According to PBE, CsCl-type NiBe has a mean atomic volume of 8.9 Å³ per atom.
According to PBEsol, Cd3ZnSe4 [Pm] (+1.6% uniaxial strain along [100]) has a mean atomic volume of 26.8 Å³ per atom.
At the vdW-DF-cx level, ZrNCl [R-3m] (at 1.5 GPa) shows a mean atomic volume of 16.6 Å³ per atom. When ZrNCl (R-3m) at ambient pressure is measured, the volume is 17.29 Å³/atom (diffraction).
According to Stillinger-Weber (force field), ordered CdS₀.₂₅Se₀.₂₅Te₀.₅ [P3m1] (uniaxial strain ∥ [0001]: -2%) has a mean atomic volume of 29.6 Å³ per atom.
At the GFN1-xTB (tight binding) level, ordered In₀.₂₅Al₀.₇₅As [P4̄3m] shows a mean atomic volume of 22.6 Å³ per atom.
At the PET-MAD-S 1.6 (machine-learned potential) level, ilmenite-type MgGeO3 [R-3] (-0.75% uniaxial strain along [11-20]) shows a mean atomic volume of 9.7 Å³ per atom. Experiment gives unstrained MgGeO3 (R-3) a volume of 9.67 Å³/atom (diffraction).
According to PBEsol, TiSO₅ [Pnma] (under 4.5 GPa) has a mean atomic volume of 13.2 Å³ per atom. Experimentally, TiSO5 (Pnma) at ambient pressure has a volume of 12.95 Å³/atom (298 K, diffraction).
According to PET-OMAD-S (machine-learned potential), high tridymite (SiO₂) (uniaxial strain ∥ [0001]: +1.6%) has a mean atomic volume of 17.3 Å³ per atom. Measurements on unstrained SiO2 (P63/mmc) find a volume of 15.23 Å³/atom (diffraction).
According to Stillinger-Weber (force field), HgZn₅Se₆ [Pm] (under biaxial strain of +2% in the (001) plane) has a mean atomic volume of 24.1 Å³ per atom.
According to rev-vdW-DF2, CdSnGe₂O₄ [P4mm] has a mean atomic volume of 15.2 Å³ per atom.
According to r²SCAN, PtSe [Fm-3m] has a mean atomic volume of 18.1 Å³ per atom.
According to r²SCAN, TiCo2Al [P4/mmm] has a mean atomic volume of 12.3 Å³ per atom.